Th2SbN2 (I4/mmm): theory against experiment

### Volume
| source | value | notes |
|---|---|---|
| experiment | 22.25 Å³/atom | diffraction |
| r2SCAN+rVV10 | 22.47 Å³/atom | calculated |
| DFT (r2SCAN) | 22.81 Å³/atom | calculated |
| DFT (PBE) | 22.84 Å³/atom | calculated |
| r2SCAN+SOC | 22.68 Å³/atom | calculated |
| the RPA on the volume (on r2SCAN's orbitals) | 22.48 Å³/atom | calculated |
| DFT (PBEsol) | 21.92 Å³/atom | calculated |
| CHGNet 0.3.0 (machine-learned potential) | 22.65 Å³/atom | calculated |

### Lattice constant c
| source | value | notes |
|---|---|---|
| experiment | 13.57 Å | (Na,Bi)2O2Cl type |
| DFT (r2SCAN) | 13.9 Å | calculated |

### Density
| source | value | notes |
|---|---|---|
| experiment | 9.17 g/cm³ | (Na0.25Bi0.75)2O2Cl type, X-ray density |
| DFT (r2SCAN) | 8.94 g/cm³ | calculated |
| DFT (PBE) | 8.92 g/cm³ | calculated |
| r2SCAN+rVV10 | 9.07 g/cm³ | calculated |